rhombohedral ZnCd4O5(11-20) (R3m), 7.0 Å slab; vdW-DF-C09; computed energy band gap: 0.80 eV; vs measured: Cd0.8Zn0.2O (alloy, Fm-3m): optical gap 2.52 eV (film, Optical gap)
monoclinic AlCaSiN3 (P2_1); r²SCAN+D3(BJ); heat of formation: -1.59 eV/atom
tetragonal Cu4Pt5Co(110) (P4/mmm), 7.7 Å slab; GGA-PBEsol; average nearest-neighbor distance ⟨dNN⟩: 2.570 Å; distance between the top and bottom atomic planes of the slab: 5.726 Å; minimum nearest-neighbour distance: 2.510 Å
hexagonal GeSb4Te7 (P-3m1), Ru_Ge, site fraction 1/4; r²SCAN+rVV10; substitutional energy: 0.51 eV
monoclinic Al3Zn (C2/m); DFT-LDA; density of states within about 0.4 eV of the Fermi energy: 0.370 states/eV per atom
BaPdInSn2 (I4mm), (100) surface, 7.3 Å film; r²SCAN+SOC; electron work function: 3.68 eV
tetragonal Zn3AuSr(100) (I4mm), 4.3 Å slab; r²SCAN+SOC (remark: doubtful); density of states within about 0.2 eV of the Fermi energy: 0.389 states/eV per atom
HfZr2SnS8 (P3m1), Br substituting for S (site 1 of 8), 1 in 24; PBE0 (remark: doubtful); computed widest gap in the density of states around EF: 1.319 eV; net spin magnetisation per cell: 0.500 μB; largest atomic spin magnetic moment: 0.059 μB